Calculated properties

[GGA-PBE] monoclinic CrCl3: c = 6.986 Å, interaxial angle β = 105.08 deg; vs measured: a = 5.96, b = 10.319, c = 6.116 Å (monoclinic, powder, 293 K, neutron diffraction, on the paper's own axes)